DFT results

According to PET-OMAD-S (machine-learned potential), Ti8Mo4CN3 (space group P-3m1) has an average volume per atom of 13 A^3/atom. According to GGA-PBEsol, ordered Hf0.75Zr0.25O2 (space group Pmm2) has an average volume per atom of 11 A^3/atom. Measurements on YAlO3 (P63/mmc) find a volume of 12.34 Å³/atom (diffraction). According to GGA-PBEsol, cubic perovskite YAlO3 has an average volume per atom of 10 A^3/atom. At the GGA-PBEsol level, CoAg (space group P4/mmm) shows an average volume per atom of 14 A^3/atom. According to MACE-MPA-0 (machine-learned potential), YCuOS (space group Pmm2) has an average volume per atom of 17 A^3/atom. According to GGA-PBEsol, Li2MgHg (space group Fm-3m) has an average volume per atom of 17 A^3/atom. Experimentally, TbAu2In (Fm-3m) has a volume of 20.65 Å³/atom (diffraction). According to SevenNet-l3i5 (machine-learned potential), L21 TbAu2In has an average volume per atom of 22 A^3/atom. Experiment gives ZrAl3 (I4/mmm) a volume of 17.34 Å³/atom (diffraction). At the GGA-PBE level, L12 ZrAl3 (space group Pm-3m) shows an average volume per atom of 17 A^3/atom. According to r²SCAN, ordered Ta0.5Nb0.5P (space group P4/mmm) has an average volume per atom of 16 A^3/atom. According to GFN1-xTB (tight binding), W3ZrSe8 (space group Pmm2) ([001] axis strained uniaxially by +1%) has an average volume per atom of 20 A^3/atom. At the MACE-MPA-0 (machine-learned potential) level, NaIn2 (space group I4/mmm) shows an average volume per atom of 27 A^3/atom. At the GGA-PBE level, CdHgZnTe3 (space group P1) (Cm order with 71% unlike pairs) shows an average volume per atom of 34 A^3/atom. In experiments on unstrained NiF2 (P42/mnm), the volume is 11.11 Å³/atom (diffraction). At the GGA-PBEsol level, rutile NiF2 ((001) in-plane biaxial strain of -0.8%) shows an average volume per atom of 11 A^3/atom. According to PET-OMat-S (machine-learned potential), Si2CGe (space group R3m) ([0001] axis strained uniaxially by -3%) has an average volume per atom of 15 A^3/atom. At the GGA-PBE level, HfS2 (space group Fd-3m) shows an average volume per atom of 23 A^3/atom. At the rev-vdW-DF2 level, SnPbSi6 (space group P-42m) shows an average volume per atom of 25 A^3/atom. According to SevenNet-0 (machine-learned potential), Gd3CeO4 (space group Amm2) has an average volume per atom of 19 A^3/atom. At the rev-vdW-DF2 level, TaMoS2Te2 (space group P-6m2) (+1.6% uniaxial strain along [0001]) shows an average volume per atom of 22 A^3/atom. At the GGA-PBEsol level, Sr2TiRuO6 (space group I4/m) (+1.5% uniaxial strain along [001]) shows an average volume per atom of 12 A^3/atom. According to PET-OMAD-S (machine-learned potential), TiVC2 (space group R-3m) ((11-20) in-plane biaxial strain of -3%) has an average volume per atom of 9 A^3/atom. Measurements on MoN (P63mc) find a volume of 10.01 Å³/atom (diffraction). At the LDA level, WC-type MoN (space group P-6m2) shows an average volume per atom of 10 A^3/atom. According to GGA-PBE, Li2BiSbS4 (space group Pmma) (under 1 GPa pressure) has an average volume per atom of 21 A^3/atom. According to r²SCAN, CaMgGe (space group F-43m) has an average volume per atom of 26 A^3/atom. According to GGA-PBE, Ge2BiSb3Se8 (space group C222) has an average volume per atom of 27 A^3/atom. According to GGA-PBEsol, BaPbHfZrO6 (space group Pmmm) has an average volume per atom of 14 A^3/atom. In experiments on Ba2PbO4 (I4/mmm) at ambient pressure, the volume is 17.53 Å³/atom (diffraction). At the GGA-PBE level, Ruddlesden-Popper Ba2PbO4 (space group I4/mmm) (under 10 GPa pressure) shows an average volume per atom of 17 A^3/atom. At the GGA-PBE level, FeCo2Ni (space group Pmm2) shows an average volume per atom of 11 A^3/atom. As measured, ZrNi (Cmcm) has a volume of 16.65 Å³/atom (diffraction). At the r²SCAN level, CrB-type ZrNi shows an average volume per atom of 17 A^3/atom. At the LDA level, GaSbSeTe2 (space group C2/m) shows an average volume per atom of 27 A^3/atom. According to LDA, SiGe5 (space group P2_1) has an average volume per atom of 19 A^3/atom. Measurements on NaTaO3 (Pm-3m) find a volume of 12.15 Å³/atom (diffraction). At the LDA level, cubic perovskite NaTaO3 shows an average volume per atom of 12 A^3/atom. At the MACE-MPA-0 (machine-learned potential) level, Ba2TaTiO6 (space group P4/mmm) shows an average volume per atom of 14 A^3/atom.